When tetragonal BaLaCo2O6 in P4/mmm (+2% biaxial strain parallel to (001), zero out-of-plane strain) is calculated with MACE-MPA-0 (machine-learned potential), the E(ε) − E(0) is 7.847 meV per atom and the mean in-plane normal stress in the tension-positive convention is 4.962 GPa.
Measurements on RbGeI3 (Pm-3m) find a volume of 43.07 Å³/atom (diffraction). We ran LDA on rhombohedral rubidium germanium iodide (remark: doubtful) and found that its mean atomic volume is 37.5 Å³ per atom.
When rhombohedral In4GaBi5 in R3m (biaxial ε_∥ = +0.75%, (0001) plane) is calculated with PBE+D3(BJ) (remark: doubtful), the density of states within about 0.2 eV of the Fermi energy is 0.113 states/eV per atom.
We ran PBEsol on rhombohedral Hf2CN in R-3m (-0.75% [0001] uniaxial strain) and found that its lattice parameter a is 3.228 Å, its lattice parameter c is 31.24 Å, its ρ is 13.53 g/cm3, its average nearest-neighbour interatomic distance is 2.252 Å, its shortest center-to-vertex distance in the N coordination polyhedron is 2.245 Å and its d_max from N to its first coordination shell is 2.307 Å.
When HfZrSi2O8 in Amm2 (at 3 GPa) is calculated with PET-OMat-S+D3(BJ) (machine-learned potential), the mean atomic volume is 10.5 Å³ per atom.
Measurements on Pd (Fm-3m) find a longitudinal speed of sound of 4.64 km/s (cubic, 0 K), a transverse speed of sound of 1932 m/s (polycrystal, 293 K) and a Debye temperature of 275 K (from elastic constants, elastic constants extrapolated to 0 K). We ran EAM (force field) on cubic palladium in Fm-3m and found that its longitudinal wave velocity of the polycrystalline aggregate is 4.658 km s⁻¹, its speed of sound (shear waves, polycrystal) is 2.027 km s⁻¹ and its θ_D from elastic constants is 278.1 K.
In the lab, In2Ge2O7 (C2/m) shows a volume of 12.73 Å³/atom (300 K, diffraction). When thortveitite-type indium germanate in C2/m is calculated with PBE, the mean atomic volume is 13.5 Å³ per atom.
We ran optB88-vdW on trigonal W3NbS5Se3 in P3m1 and found that its E_f is -0.89 eV per atom.